Calculated properties

antifluorite Mg2Ge by an independent-particle absorption spectrum (r²SCAN, shifted to G0W0's gap) -> calculated absorption onset offset E_onset − Eg 1.24 eV
Li6GeSi2O9 (Cmc2_1) by r2SCAN -> r2SCAN-calculated ε_inf 2.66
HgBrF (P-3m1) by the Bethe-Salpeter equation (on r²SCAN's bands) -> Eb^BSE (lowest singlet exciton) 0.888 eV, E(first bright exciton) − E(S1) 0.000 meV, first bright exciton's total oscillator strength 0.22 per nm³, oscillator strength f of the lowest-energy bright exciton, maximized over light polarization 0.3 per nm³, singlet–triplet energy gap ΔEST 345.9 meV
Na2HfF6 (P-31m) by HSE06, on the structure from r²SCAN -> ε∞ (HSE06) 1.95
Na2SnO3 (C2/m) by r2SCAN -> calculated direct band gap 3.54 eV; vs observed: Na2SnO3 (C2/c): band gap = 4.2 eV (powder, diffuse reflectance at room temperature)
AlGeSe (R-3m) by HSE06+D3 -> net magnetization 0.00 μB per atom
2H-MoSeS by r²SCAN+rVV10 -> net magnetization 0.00 μB per atom
Ta2LiKO6 (P4mm) by at 0 K, r²SCAN -> largest clamped electro-optic coefficient 23.36 pm/V, highest clamped EO figure of merit n³r 212.8 pm/V, maximum ratio of clamped n³r to the dielectric constant in the field direction 10.26 pm/V